r2SCAN predicts that Sr2YSbO6 [P21/c, monoclinic] has a pressure shift rate of the highest-frequency vibrational mode of 6.5 cm-1/GPa, a Grüneisen parameter of the highest-frequency mode of 1.27, a minimum mode Grüneisen parameter for frequencies at or above 50 cm-1 of 0.3 and a bulk modulus (K) of 145 GPa.

r2SCAN predicts that RbPd2F5 [Imma, orthorhombic] has an average second-order on-site IFC of Rb atoms of 27 N/m, an average second-order on-site IFC of Pd atoms of 306 N/m and an average second-order on-site IFC of F atoms of 114 N/m.

r2SCAN predicts that padmaite (BiPdSe) has a cell volume per atom of 22.9 A^3/atom.

r²SCAN and r²SCAN+rVV10 gives K2CuNbSe4 [Fddd, orthorhombic] a static εr of 8.1.

r²SCAN+rVV10 and r²SCAN predicts that Ag2Al2TeSe3 [C2, monoclinic] (remark: signs depend on the cell's orientation) has a d14 of 2.1 pC/N, a d16 of 7.5 pC/N, a d21 of 6.7 pC/N, a d22 of 0.6 pC/N, a d23 of -6.3 pC/N and a d25 of -5.0 pC/N.

r2SCAN gives Al6(BO3)5F3 [P63/m, hexagonal] (at 300 K) a lattice thermal conductivity along the a axis within a single 100 nm grain of 6.8 W m-1 K-1, a κL along b in a single 100 nm grain of 6.8 W m-1 K-1 and a lattice thermal conductivity along the c axis within a single 100 nm grain of 14 W m-1 K-1.

r²SCAN+U gives CoPtF6 [R-3, rhombohedral] a Co phonon band center of 218 cm-1, a Pt phonon band center of 197 cm-1 and a F phonon band center of 337 cm-1.

r2SCAN predicts that BiTa7O19 [P6322] (remark: signs depend on the cell's orientation) has an ionic Pockels tensor component r41^ion of -1.12 pm/V.

HSE06+SOC predicts that electron carriers in AgCSO3F3 [R-3, rhombohedral] has a thermoelectric power at 600 K and a carrier density of 1e+18 cm⁻³ of -607 uV/K, a thermoelectric power at 600 K and a carrier density of 1e+19 cm⁻³ of -408 uV/K, a thermoelectric power at 600 K and a carrier density of 1e+20 cm⁻³ of -211 uV/K and a thermoelectric power at 600 K and a carrier density of 1e+21 cm⁻³ of -47 uV/K.

r2SCAN gives beta-SiB3 a fixed-lattice el-ph contribution to dE_g/dT at 300 K of -0.24 meV/K, an electron-phonon zero-point renormalization of the band gap (fixed lattice) of -190 meV and a fixed-lattice el-ph ΔEg(300 K) including ZPR of -222 meV.

r2SCAN gives hexagonal La2O2S [P-3m1] a wavenumber ν̃ of the most intense IR line of 290 cm-1, an infrared intensity IIR of the strongest IR-active phonon of 1975 km/mol, a total infrared intensity of 4183 km/mol and a highest polar longitudinal optical phonon frequency of 521 cm-1.

r2SCAN gives FeSbSe [P21/c, monoclinic] (at 300 K) a lattice thermal conductivity along the a axis of 16 W m-1 K-1, a phonon thermal conductivity along b of 15 W m-1 K-1 and a κ_lat (c axis) of 16 W m-1 K-1.

HSE06+SOC gives p-type transport in Sr5Mo2N7 [P-1, triclinic] (remark: The holes are so heavy that they may hop rather than move in bands, which the calculation assumes) a thermoelectric power at 600 K and a carrier density of 1e+18 cm⁻³ of 697 uV/K, a thermoelectric power at 600 K and a carrier density of 1e+19 cm⁻³ of 498 uV/K, a thermoelectric power at 600 K and a carrier density of 1e+20 cm⁻³ of 298 uV/K and a thermoelectric power at 600 K and a carrier density of 1e+21 cm⁻³ of 81 uV/K.

PBEsol+SOC gives WMo3 [R-3m] an rms electron speed at EF of 0.85 ×10⁶ m/s, an ω_log of 22 meV, a ħω̄_2 of 24 meV, an electron-phonon coupling constant λ times mean square phonon energy of 210 meV², an energy below which phonons contribute 50% of the EPC constant λ of 23 meV and a maximum phonon energy of 34 meV.

r2SCAN gives ScMo2O7F [P2/c, monoclinic] a specific isochoric heat capacity cv at T = 298 K of 0.549 kJ/(kg K).

r2SCAN gives CuSe [Cmcm, orthorhombic] a closest Cu–Se contact distance of 2.29 Å.

r2SCAN predicts that LaCu2Ge2 [I4/mmm] has a TCR at 300 K of 0.35 % per K, an electrical resistivity at 77 K of 2.7 uOhm cm, a resistivity of a 8 nm nanowire along the most favorable of the three axes at 300 K of 26 uOhm cm, a current-weighted electron mean free path at 300 K of 11 nm, a transport relaxation time τtr (Drude model, 300 K) of 13 fs and an electronic thermal conductivity from the Wiedemann–Franz law at 300 K of 49 W m-1 K-1.

r2SCAN gives ceria (CeO2) a gravimetric heat capacity (T = 300 K) of 0.370 kJ/(kg K).

r²SCAN+U+rVV10 predicts that Tl2MnF5·H2O [Cmcm, orthorhombic] has an rms displacement u_rms of F along [100] at T = 298 K of 0.168 Å, a root mean square displacement (RMSD) of F along the crystallographic b axis at 298 K of 0.164 Å and a u_rms of F along c at 298 K of 0.138 Å.

r²SCAN+SOC predicts that electrons in CaTiO3 [Imma] has a peak τ-scaled power factor σS²/τ at 300 K of 23 ×10¹⁰ W/(m K² s), a peak τ-scaled power factor σS²/τ at 600 K of 64 ×10¹⁰ W/(m K² s) and a peak τ-scaled power factor σS²/τ at 900 K of 100 ×10¹⁰ W/(m K² s).

r²SCAN+rVV10 gives Fe2SeS [P4mm] (remark: without LO-TO splitting) a highest phonon wavenumber at q = 0 (without LO–TO splitting) of 345 cm-1.

r2SCAN predicts that Sr2GdBiO6 [P21/c, monoclinic] has an rms displacement u_rms of Bi along [100] at T = 298 K of 0.057 Å, a root mean square displacement (RMSD) of Bi along the crystallographic b axis at 298 K of 0.056 Å, a u_rms of Bi along c at 298 K of 0.057 Å, an rms displacement u_rms of O along [100] at T = 298 K of 0.094 Å, a root mean square displacement (RMSD) of O along the crystallographic b axis at 298 K of 0.095 Å and a u_rms of O along c at 298 K of 0.097 Å.

r2SCAN predicts that LiNbO3-type MgTiO3 [R3c, rhombohedral] (remark: without LO-TO splitting) has a highest phonon wavenumber at q = 0 (without LO–TO splitting) of 797 cm-1. As measured, MgTiO3 (R-3) has a highest zone-centre phonon of 714 cm⁻¹ (powder, 293 K, Raman spectroscopy).

r2SCAN predicts that Mg3WN3 [Cmcm] has an rms displacement u_rms of N along [100] at T = 298 K of 0.061 Å, a root mean square displacement (RMSD) of N along the crystallographic b axis at 298 K of 0.063 Å and a u_rms of N along c at 298 K of 0.074 Å.